{"formula": "defect chalcopyrite HgGa2S4", "xc": "the RPA on formation and cohesion (on r2SCAN's orbitals)", "formation energy by the RPA [eV per atom]": -0.70, "cohesive energy by the RPA [eV per atom]": 3.10}
{"formula": "PbZrO4", "sg": "I41/a", "xc": "the RPA on formation and cohesion (on r2SCAN's orbitals)", "remark": "from hcp Zr", "formation energy by the RPA [eV per atom]": -2.28}
{"formula": "B2 TiRu", "sg": "Pm-3m", "xc": "the RPA on formation and cohesion (on r2SCAN's orbitals)", "remark": "from hcp Ti", "formation energy by the RPA [eV per atom]": -0.79, "experiment": "formation enthalpy -154 kJ/mol, or -0.7981 eV/atom (calorimetry)"}
{"formula": "TiRuAs", "sg": "Ima2", "xc": "the RPA on formation and cohesion (on r2SCAN's orbitals)", "remark": "from hcp Ti and grey As", "formation energy by the RPA [eV per atom]": -0.76}
{"formula": "MgZrN2", "sg": "I41/amd", "xc": "the RPA on formation and cohesion (on r2SCAN's orbitals)", "remark": "from hcp Zr", "formation energy by the RPA [eV per atom]": -1.53}
{"formula": "Sr2(O2)F2", "sg": "C2/m", "xc": "the RPA on formation and cohesion (on r2SCAN's orbitals)", "formation energy by the RPA [eV per atom]": -3.15, "cohesive energy by the RPA [eV per atom]": 4.72}
{"formula": "Ca2LaTaO6", "sg": "P21", "xc": "the RPA on formation and cohesion (on r2SCAN's orbitals)", "formation energy by the RPA [eV per atom]": -3.42}
{"formula": "Li2PtIn8", "sg": "P4/mmm", "xc": "the RPA on formation and cohesion (on r2SCAN's orbitals)", "remark": "from fcc In", "formation energy by the RPA [eV per atom]": -0.242}
{"formula": "CoNiSi4", "sg": "R-3m", "xc": "the RPA on formation and cohesion (on r2SCAN's orbitals)", "remark": "from ferromagnetic hcp Co", "formation energy by the RPA [eV per atom]": -0.327}
{"formula": "PdAu3In", "sg": "Cmcm", "xc": "the RPA on formation and cohesion (on r2SCAN's orbitals)", "remark": "from fcc In", "formation energy by the RPA [eV per atom]": -0.27}
{"formula": "RaCoF6", "sg": "R-3m", "xc": "the RPA on formation and cohesion (on r2SCAN's orbitals)", "remark": "from ferromagnetic hcp Co and F2 molecules", "formation energy by the RPA [eV per atom]": -2.63}
{"formula": "Mg2Cu3Zn", "sg": "R-3m", "xc": "the RPA on formation and cohesion (on r2SCAN's orbitals)", "formation energy by the RPA [eV per atom]": -0.16, "cohesive energy by the RPA [eV per atom]": 2.43}
{"formula": "ε-TiH2", "sg": "I4/mmm", "xc": "the RPA on formation and cohesion (on r2SCAN's orbitals)", "remark": "from hcp Ti", "formation energy by the RPA [eV per atom]": -0.45, "experiment": "formation enthalpy -144.3 kJ/mol (298.15 K)"}
{"formula": "Hf3Se4", "sg": "P63/m", "xc": "the RPA on formation and cohesion (on r2SCAN's orbitals)", "formation energy by the RPA [eV per atom]": -1.32, "cohesive energy by the RPA [eV per atom]": 5.39}
{"formula": "Sc3Pd4Sn", "sg": "Im-3m", "xc": "the RPA on formation and cohesion (on r2SCAN's orbitals)", "remark": "from white Sn", "formation energy by the RPA [eV per atom]": -0.83}
{"formula": "Zr2Co2Zn", "sg": "Immm", "xc": "the RPA on formation and cohesion (on r2SCAN's orbitals)", "remark": "from hcp Zr and ferromagnetic hcp Co", "formation energy by the RPA [eV per atom]": -0.29}
{"formula": "Mg2Si2AsP3", "sg": "C2", "xc": "the RPA on formation and cohesion (on r2SCAN's orbitals)", "remark": "from grey As", "formation energy by the RPA [eV per atom]": -0.50}
{"formula": "Ti2NbC", "sg": "C2/m", "xc": "the RPA on formation and cohesion (on r2SCAN's orbitals)", "remark": "from hcp Ti", "formation energy by the RPA [eV per atom]": -0.44}
{"formula": "Be2Si2As3P", "sg": "C2", "xc": "the RPA on formation and cohesion (on r2SCAN's orbitals)", "remark": "from grey As", "formation energy by the RPA [eV per atom]": -0.35}
{"formula": "Ni2TiIn", "sg": "Fm-3m", "xc": "the RPA on formation and cohesion (on r2SCAN's orbitals)", "remark": "from hcp Ti and fcc In", "formation energy by the RPA [eV per atom]": -0.36, "experiment": "formation enthalpy -114 kJ/mol (by high-temperature direct reaction calorimetry)"}
{"formula": "Ba2O(SO4)", "sg": "I4/mcm", "xc": "the RPA on formation and cohesion (on r2SCAN's orbitals)", "formation energy by the RPA [eV per atom]": -2.32, "cohesive energy by the RPA [eV per atom]": 4.65}
{"formula": "Ba2OTe", "sg": "P4/nmm", "xc": "the RPA on formation and cohesion (on r2SCAN's orbitals)", "formation energy by the RPA [eV per atom]": -2.48, "cohesive energy by the RPA [eV per atom]": 4.55}
{"formula": "C2N2", "sg": "Pbca", "xc": "the RPA on formation and cohesion (on r2SCAN's orbitals)", "formation energy by the RPA [eV per atom]": 0.72, "cohesive energy by the RPA [eV per atom]": 5.22}
{"formula": "inverse Heusler Fe2CoSi", "sg": "F-43m", "xc": "the RPA on formation and cohesion (on r2SCAN's orbitals)", "remark": "from ferromagnetic hcp Co", "formation energy by the RPA [eV per atom]": -0.292}
{"formula": "Mg4TeSe3", "sg": "R-3m", "xc": "the RPA on formation and cohesion (on r2SCAN's orbitals)", "formation energy by the RPA [eV per atom]": -1.38, "cohesive energy by the RPA [eV per atom]": 3.23}
{"formula": "Ti4C3N", "sg": "R-3m", "xc": "the RPA on formation and cohesion (on r2SCAN's orbitals)", "remark": "from hcp Ti", "formation energy by the RPA [eV per atom]": -1.16}
{"formula": "Ca5La", "sg": "P-6m2", "xc": "the RPA on formation and cohesion (on r2SCAN's orbitals)", "formation energy by the RPA [eV per atom]": 0.04}
{"formula": "CuGaSeS", "sg": "I212121", "xc": "the RPA on formation and cohesion (on r2SCAN's orbitals)", "formation energy by the RPA [eV per atom]": -0.68, "cohesive energy by the RPA [eV per atom]": 3.45}
{"formula": "scheelite-type ScVO4", "xc": "the RPA on formation and cohesion (on r2SCAN's orbitals)", "formation energy by the RPA [eV per atom]": -3.00}
{"formula": "CaBePH", "sg": "P3m1", "xc": "the RPA on formation and cohesion (on r2SCAN's orbitals)", "formation energy by the RPA [eV per atom]": -0.87, "cohesive energy by the RPA [eV per atom]": 3.48}
{"formula": "Rb2LiVS4", "sg": "Fddd", "xc": "the RPA on formation and cohesion (on r2SCAN's orbitals)", "formation energy by the RPA [eV per atom]": -1.32}
{"formula": "Ta2VRu", "sg": "Fm-3m", "xc": "the RPA on formation and cohesion (on r2SCAN's orbitals)", "formation energy by the RPA [eV per atom]": -0.25}